Simulation summary

PBEsol gives tetragonal Mg3Zr2O7 in I4/mmm a density of 3.880 g/cm³, a mean distance to the nearest neighbour of 2.051 Å, a lattice constant a of 4.095 Å, a lattice constant c of 18.75 Å and a mean distance from the Mg site to its first shell of neighbours of 2.733 Å.
PBEsol gives monoclinic BeSiCO in Pm a density of 2.952 g/cm³ and a mean distance to the nearest neighbour of 1.744 Å.
PBE gives orthorhombic TaCr2CN2 in Amm2 a density of 9.785 g/cm³, a mean distance to the nearest neighbour of 2.091 Å, a lattice constant a of 2.708 Å, a lattice constant b of 8.405 Å, a lattice constant c of 4.847 Å and a mean distance from the Cr site to its 6 nearest neighbours of 2.080 Å.
PBE+D3(BJ) predicts that orthorhombic ZnSnO2 in Imma has a density of 5.337 g/cm³, a mean distance to the nearest neighbour of 2.076 Å, a lattice constant a of 5.509 Å, a lattice constant b of 5.585 Å, a lattice constant c of 8.740 Å and a mean distance from the Zn site to its 4 nearest neighbours of 2.022 Å.
r2SCAN predicts that In in Pm-3m has a density of 6.747 g/cm³, a mean distance to the nearest neighbour of 3.046 Å, a lattice constant a of 3.046 Å and a mean distance from the In site to its 6 nearest neighbours of 3.046 Å. Experimentally, In (distorted ccp, I4/mmm) has a density of 7.31 g/cm³.
PBE gives tetragonal YSi2NbO8 in I-4m2 a density of 4.476 g/cm³, a mean distance to the nearest neighbour of 1.732 Å, a lattice constant a of 6.734 Å, a lattice constant c of 5.987 Å and a mean distance from the Y site to its 8 nearest neighbours of 2.299 Å.
PBE predicts that trigonal TaWN2 in P3m1 has a density of 13.00 g/cm³, a mean distance to the nearest neighbour of 1.978 Å, a lattice constant a of 3.052 Å, a lattice constant c of 12.44 Å and a mean distance from the W site to its 4 nearest neighbours of 2.057 Å.
PBEsol predicts that tetragonal Ba2TiO4 in I4/mmm has a density of 6.072 g/cm³, a mean distance to the nearest neighbour of 2.200 Å, a lattice constant a of 3.993 Å, a lattice constant c of 13.26 Å and a mean distance from the Ti site to its 6 nearest neighbours of 1.989 Å. Experiment gives Ba2TiO4 (P21/c) a density of 5.3 g/cm³ (pycnometric).
PBE predicts that rhombohedral Hf5SiN8 in R-3m has a density of 9.742 g/cm³, a mean distance to the nearest neighbour of 2.047 Å, a lattice constant a of 6.367 Å, a lattice constant c of 15.04 Å and a mean distance from the Hf site to its first shell of neighbours of 2.150 Å.
PBEsol gives monoclinic YInGaAs3 in C2/m a density of 6.277 g/cm³, a mean distance to the nearest neighbour of 2.735 Å, a lattice constant a of 17.15 Å, a lattice constant b of 4.018 Å, a lattice constant c of 7.846 Å and a β of the conventional cell of 102.8 °.
PBEsol gives hexagonal Sn3P2S3 in P-62m a density of 5.126 g/cm³, a mean distance to the nearest neighbour of 2.609 Å, a lattice constant a of 7.415 Å, a lattice constant c of 3.499 Å and a mean distance from the Sn site to its 7 nearest neighbours of 2.749 Å.
PBEsol predicts that RbOs2O6 in Fd-3m (-2.25% biaxial strain in the (001) plane) has a density of 7.343 g/cm³, a mean distance to the nearest neighbour of 2.028 Å, a shortest distance from O to its first shell of neighbours of 1.890 Å, a longest distance from O to its first shell of neighbours of 1.908 Å and a strain normal to the (001) plane of 1.842 %.
PBE gives Hf2NbN2 in R3m a density of 11.80 g/cm³, a mean distance to the nearest neighbour of 2.243 Å, a lattice constant a of 3.184 Å, a lattice constant c of 22.99 Å and a mean distance from the Nb site to its 3 nearest neighbours of 2.219 Å.
PBEsol gives tetragonal TbCoAgB2 in I-4m2 a density of 9.440 g/cm³, a mean distance to the nearest neighbour of 2.164 Å, a lattice constant a of 3.665 Å, a lattice constant c of 9.096 Å and a mean distance from the Tb site to its 16 nearest neighbours of 2.827 Å.
PBE predicts that PbSi5C5Sn in P3 has a density of 5.359 g/cm³, a mean distance to the nearest neighbour of 2.002 Å, a lattice constant a of 5.814 Å, a lattice constant c of 5.572 Å and a mean distance from the Pb site to its 4 nearest neighbours of 2.493 Å.
r2SCAN predicts that tetragonal NbV4Si3 in I4/mcm has a density of 5.819 g/cm³, a mean distance to the nearest neighbour of 2.453 Å, a lattice constant a of 9.497 Å, a lattice constant c of 4.820 Å and a mean distance from the Nb site to its 6 nearest neighbours of 2.557 Å.
PBEsol gives monoclinic IrPd2NiGe4 in Pm a density of 10.40 g/cm³, a mean distance to the nearest neighbour of 2.431 Å, a lattice constant a of 5.589 Å, a lattice constant b of 3.514 Å, a lattice constant c of 6.131 Å and a β of the conventional cell of 90.06 °.
PBEsol gives orthorhombic Ta3NbC4 in Pmmm a density of 12.95 g/cm³ and a mean distance to the nearest neighbour of 2.213 Å.
PBE predicts that ZnTe has a density of 5.426 g/cm³, a mean distance to the nearest neighbour of 2.677 Å, a lattice constant a of 6.182 Å and a mean distance from the Te site to its 4 nearest neighbours of 2.677 Å. Experiment gives it a density of 5.636 g/cm³ (cubic, single crystal, 298 K) and a = 6.088 Å.
PBEsol gives double perovskite Cs2NaScCl6 a density of 3.220 g/cm³, a mean distance to the nearest neighbour of 2.739 Å, a lattice constant a of 10.41 Å and a mean distance from the Sc site to its 6 nearest neighbours of 2.470 Å. When Cs2NaScCl6 (Fm-3m) is measured, a = 10.488 Å (X-ray powder diffraction).
PBEsol predicts that arsenopyrite-type RuAsS has a density of 7.233 g/cm³, a mean distance to the nearest neighbour of 2.326 Å, a lattice constant a of 5.886 Å, a lattice constant b of 5.872 Å, a lattice constant c of 5.934 Å and a β of the conventional cell of 111.3 °. Measurements on RuAsS (P21/c) find a density of 7.08 g/cm³ (arsenopyrite type, 298 K, X-ray density) and a = 5.945, b = 5.92, c = 6.025 Å (X-ray powder diffractometry, on the paper's own axes).
PBE predicts that trigonal HfSi3C2Ge2 in P3m1 has a density of 5.888 g/cm³, a mean distance to the nearest neighbour of 2.119 Å, a lattice constant a of 3.219 Å, a lattice constant c of 13.57 Å and a mean distance from the Hf site to its first shell of neighbours of 2.225 Å.
PBE gives monoclinic NbMo2Si6 in C2/m a density of 5.982 g/cm³, a mean distance to the nearest neighbour of 2.636 Å, a lattice constant a of 8.630 Å, a lattice constant b of 3.225 Å, a lattice constant c of 9.758 Å and a β of the conventional cell of 112.1 °.
PBEsol predicts that cubic ScAl in Fd-3m has a density of 3.150 g/cm³, a mean distance to the nearest neighbour of 2.910 Å, a lattice constant a of 6.720 Å and a mean distance from the Sc site to its 8 nearest neighbours of 2.910 Å.
PBEsol predicts that monoclinic InGaBN3 in Cm has a density of 6.338 g/cm³, a mean distance to the nearest neighbour of 1.741 Å, a lattice constant a of 10.21 Å, a lattice constant b of 3.034 Å, a lattice constant c of 4.460 Å and a β of the conventional cell of 115.8 °.
PBEsol gives Ca2CeWS6 in P4/mmm a density of 4.076 g/cm³, a mean distance to the nearest neighbour of 2.582 Å, a lattice constant a of 4.957 Å, a lattice constant c of 9.889 Å and a mean distance from the Ca site to its 12 nearest neighbours of 3.511 Å.
PBE gives AuTlO2 in R-3m a density of 11.98 g/cm³, a mean distance to the nearest neighbour of 2.409 Å and a lattice constant a of 3.411 Å.
PBE gives rock-salt LiCl in Fm-3m a density of 2.061 g/cm³, a mean distance to the nearest neighbour of 2.575 Å, a lattice constant a of 5.151 Å and a mean distance from the Li site to its 6 nearest neighbours of 2.575 Å. Experimentally, it has a density of 2.068 g/cm³ (rock salt, 295 K, X-ray density) and a = 5.14 Å (298 K).
rev-vdW-DF2 predicts that hexagonal AlN in P-6m2 has a density of 2.843 g/cm³, a mean distance to the nearest neighbour of 1.821 Å, a lattice constant a of 3.155 Å, a lattice constant c of 5.556 Å and a mean distance from the Al site to its 3 nearest neighbours of 1.821 Å. As measured, AlN (wurtzite, P63mc) has a density of 3.26 g/cm³ (300 K).
rev-vdW-DF2 predicts that trigonal Sn3CdO4 in P3m1 has a density of 5.979 g/cm³, a mean distance to the nearest neighbour of 2.195 Å, a lattice constant a of 3.825 Å, a lattice constant c of 23.35 Å and a mean distance from the Cd site to its 2 nearest neighbours of 2.209 Å.
PBEsol gives trigonal In3P2As in P3m1 a density of 5.065 g/cm³, a mean distance to the nearest neighbour of 2.559 Å, a lattice constant a of 4.205 Å, a lattice constant c of 10.30 Å and a mean distance from the In site to its 4 nearest neighbours of 2.576 Å.
PBE predicts that trigonal ScGaAlN3 in P3m1 has a density of 5.119 g/cm³, a mean distance to the nearest neighbour of 2.125 Å, a lattice constant a of 3.051 Å, a lattice constant c of 7.392 Å and a mean distance from the Ga site to its 6 nearest neighbours of 2.150 Å.